DFT (PBE) predicts that Cd3Ga2SnO8 (cadmium gallium tin oxide) (Cm, no. 8) (+2% biaxial strain in the (100) plane, other dimensions held) has a CBM effective mass of 0.12 m0.

HSE03 predicts that Ba8Bi4OH2 (I4/mmm, no. 139) has a calculated lowest direct bandgap of 0.874 eV.

r2SCAN meta-GGA predicts that Ti3Mo3Al2C4 (titanium molybdenum aluminum carbide) (P-3m1, no. 164) (at 12 GPa) has a volume change of -5.277 %.

DFT (PBE) gives MgCd2Se3 (magnesium cadmium selenide) (P3m1, no. 156) a crystallographic density Dx of 4.662 g/cm3, an average nearest-neighbour interatomic distance of 2.641 Å, a unit-cell parameter a of 4.341 Å, a unit cell dimension c of 10.61 Å and a mean bond length between the Se site and its 4 nearest neighbours of 2.657 Å.

DFT-LDA gives HfTiTe4 (hafnium titanium telluride) (P-3m1, no. 164) (-1% uniaxial strain along [11-20]) a calculated bandgap energy of 0.00 eV.

DFT (PBEsol) predicts that In2GaAl2As5 (indium gallium aluminum arsenide) (Imm2, no. 44) has a CBM effective mass of 0.04 m0.

PW91 predicts that MgCd2ZnS4 (magnesium cadmium zinc sulfide) (P3m1, no. 156) has a CBM effective mass of 0.18 m0.

CHGNet 0.3.0 (machine-learned potential) gives Li3Ti8O16 (P-4m2) (-1.5% uniaxial strain along [001]) an E_strain of 0.452 meV/atom and a uniaxial tensile stress (negative in compression) of -0.893 GPa.

DFT (PBEsol) predicts that SrTi2HfO6 (strontium titanium hafnium oxide) (R32, no. 155) has a mean atomic volume of 11.4 Å3/atom.

DFT (PBE) predicts that Sr2CaTi2O7 (strontium calcium titanium oxide) (I4mm, no. 107) (+2.25% shear strain between [001] and [110]) (remark: doubtful: the cells may differ in a second way, such as a distortion that only some of them made, so their differences needn't come from the stated change) has an average nearest-neighbour interatomic distance of 2.076 Å, a shortest center-to-vertex distance in the Sr coordination polyhedron of 2.402 Å and a longest center-to-vertex distance in the Sr coordination polyhedron of 2.832 Å.

PET-OMAD-S (machine-learned potential) gives ZrTiWSi6 (zirconium titanium tungsten silicide) (P2, no. 3) (remark: without LO-TO splitting) a highest optical phonon frequency at Γ of 391 cm-1.

GW (G₀W₀@PBE) predicts that InAlP2 (indium aluminum phosphide) (P-4m2, no. 115) (+2% biaxial strain in the (001) plane) (remark: doubtful: the k-mesh, or the interpolation on it, may be too coarse) has a calculated bandgap energy of 1.94 eV. In experiments on Al0.5In0.5P (alloy, F-43m), the smallest direct gap is 2.69 eV (film, 5 K).

vdW-DF-C09 predicts that CsCl-type CsI (Pm-3m) has a mean atomic volume of 43.1 Å3/atom. In experiments on CsI (Pm-3m), the volume is 47.62 Å³/atom (diffraction).

PET-OMat-S (machine-learned potential) gives the Fe-Co-Pd-Ni compound Fe2Co2Pd3Ni (P2/m, no. 10) a lowest Γ-point phonon frequency excluding acoustic modes (imaginary reported as negative) of 39.37 cm-1.

DFT (PBE) gives Sn2LaNbO6 (tin lanthanum niobium oxide) (P4/mmm, no. 123) a crystallographic density Dx of 5.721 g/cm3, an average nearest-neighbour interatomic distance of 2.259 Å, a unit-cell parameter a of 4.366 Å, a unit cell dimension c of 8.609 Å and a mean bond length between the La site and its 6 nearest neighbours of 2.258 Å.

DFT (PBE) gives double perovskite barium yttrium tantalate (Fm-3m, no. 225) (-2% uniaxial strain along [110]) an E_strain of 3.799 meV/atom and a uniaxial tensile stress (negative in compression) of -3.834 GPa.

DFT (PBEsol) predicts that Pb2Ge (lead germanide) (Fm-3m, no. 225) has a lowest Γ-point phonon frequency excluding acoustic modes (imaginary reported as negative) of 74.03 cm-1.

DFT (PBEsol) gives In3Al2GaP3As3 (Cm) a CBM effective mass of 0.07 m0.

HSEsol gives La2FeAlO6 (lanthanum iron aluminum oxide) (P4/mmm, no. 123) (remark: doubtful) a net magnetic moment μ of 0.19 μB/atom.

optB88-vdW gives Mg3ZnO4 (magnesium zinc oxide) (P4/mmm, no. 123) a bulk elastic modulus of 153 GPa.

DFT (PBEsol) predicts that TaNbSe5 (tantalum niobium selenide) (Amm2, no. 38) has a crystallographic density Dx of 5.762 g/cm3, an average nearest-neighbour interatomic distance of 2.492 Å, a unit-cell parameter a of 4.966 Å, a b-axis lattice constant of 5.101 Å, a unit cell dimension c of 15.21 Å and a mean distance between the Se site and its first-shell neighbors of 2.516 Å.

DFT (PBEsol) gives L10 CoPt (P4/mmm) a net magnetic moment μ of 1.08 μB/atom. As measured, it has a net moment of 1.2 μB/atom.

SevenNet-0 (machine-learned potential) gives L10 TiGa (P4/mmm, no. 123) (+2.4% biaxial strain in the (001) plane) a mean atomic volume of 16.0 Å3/atom.

PET-MAD-S 1.6 (machine-learned potential) gives Au6SnGe (gold tin germanide) (Pmm2, no. 25) (-0.8% biaxial strain in the (001) plane) (remark: doubtful: it relaxed to a cell whose proportions differ from the given one's by over 8%) an E_strain of 0.588 meV/atom and a mean biaxial stress (tension positive) of -0.671 GPa.